Computed values

crystal & space group & case & theory & cell volume per atom [Å3/atom] & observed \\
\hline
KCoF3 & P4/mmm, tetragonal & - & SevenNet-l3i5 (machine-learned potential) & 14 & KCoF3 (Pm-3m): volume 13.49 Å³/atom (diffraction) \\
MgB4 & Pnma, orthorhombic & +3.6% isotropic strain within the (001) plane & r2SCAN meta-GGA & 9 & unstrained MgB4 (Pnma): volume 9.04 Å³/atom (diffraction) \\
In5SiS4 & I4/m, tetragonal & - & r2SCAN meta-GGA & 22 & - \\
CoNb2O6 & P42/mnm & - & CHGNet 0.3.0 (machine-learned potential) & 12 & CoNb2O6 (Pbcn): volume 11.32 Å³/atom (diffraction) \\
Co6PdNi & Pmm2, orthorhombic & - & r2SCAN meta-GGA & 11 & - \\
Nb7Ge & I4/mmm & - & r2SCAN meta-GGA & 18 & - \\
WPt6Ga & P4/mmm & - & MS2 & 15 & - \\
Rh5CoAl6 & Cmmm, orthorhombic & - & HSE12 & 13 & - \\